Computed values

Sc3WRu4 in R-3m; r2SCAN; average volume per atom 16 A^3/atom
AlNaSi in P4/nmm; r2SCAN; average volume per atom 21 A^3/atom; vs observed: volume = 21.03 Å³/atom (diffraction)
ReTaO6 in P2_1; r2SCAN; K_0 38 GPa
HfZrO4 in P21; a fit to the RPA's screening (on r²SCAN's bands); inverse screening length 1.48 Å⁻¹
La15CuO24 in C2; HSEsol; formation energy from the elements -3.4 eV/atom
GaHf3Ge4Te in I-4m2; r²SCAN+rVV10; formation energy from the elements -0.6 eV/atom
CeCmO4 in R-3m; r2SCAN; density 9.39 g/cm³; formation energy ΔE_cp relative to the most competing phases 9 meV/atom; E_coh per atom 6.55 eV/atom
TiZnN2 in P3m1; r2SCAN; density 5.54 g/cm³; formation energy ΔE_cp relative to the most competing phases 44 meV/atom; E_coh per atom 4.95 eV/atom